Within PBE+D3, an oxygen substitutional on nitrogen (site 6 of 6) in In₂AlN₃ (P3m1, trigonal) (1 in 18) (remark: doubtful: it includes the strain energy of another functional's geometry) is found to have a substitution energy E_sub of -1.8 eV.
The (111) surface plane of Fe (elemental iron) (Fm3̄m, cubic) (5.9 Å film) was studied in DFT-PBE (remark: doubtful), where its work function Φ equals 4.3 eV. As measured, Fe (bcc, Im-3m) has a work function of 4.81 eV (single crystal, (111) face, photoemission).
The (11-20) surface of Y2C electride (R-3m) (7.2 Å film) was studied in DFT-r2SCAN, where its work function Φ equals 2.8 eV. In the lab, Y2C (R-3m) shows a work function of 2.9 eV (polycrystal, photoelectron spectroscopy).
A neutral vacant sulfur site (site 1 of 4) in ordered Sn₀.₂₅Ge₀.₇₅S (Pm, monoclinic) (32-atom cell, from the pure elements) was studied in DFT (LDA) (remark: doubtful: it includes the strain energy of another functional's geometry), where its E_form equals 2.4 eV.
An arsenic substitutional on selenium (site 2 of 3) in a sheet of Sb₂Se₃ (diantimony triselenide) (16.7% As) was studied in SCAN (remark: doubtful), where its work function Φ equals 5.1 eV.
The neutral oxygen self-interstitial in Al₂AsPO₈ (P222, orthorhombic) (24-atom cell) was studied in PBE+D3(BJ), where its largest displacement of a host atom equals 1.073 Å.
Within CHGNet 0.3.0 (machine-learned potential), the (010) surface plane of ordered Hf₀.₅Zr₀.₅O₂ (P2₁/m, monoclinic) (5.4 Å film) is found to have a specific surface energy of 1.2 J/m2.
A tin substitutional on indium in delafossite copper indium oxide (1 in 7) was studied in DFT-PBEsol (remark: doubtful: it includes the strain energy of another functional's geometry), where its substitution energy E_sub equals 0.4 eV.